Q: What does PET-MAD-S 1.6 (machine-learned potential) give for GeAs2S2Te2 in Imm2 (1 GPa)?
A: The atomic volume is 25 Å3/atom.

Task: estimate the PBE result for L12 PdFe3 in Pm-3m.
Answer: magnetic moment per atom 2.1 μ_B/atom

Task: estimate the vdW-DF result for PbGe2SnTe5 in P3m1 (0.5 GPa).
Answer: atomic volume 34 Å3/atom

Task: estimate the SevenNet-0 (machine-learned potential) result for rutile GeO2 in P4_2/mnm.
Answer: atomic volume 10 Å3/atom
Experiment gives it a volume of 9.21 Å³/atom (diffraction).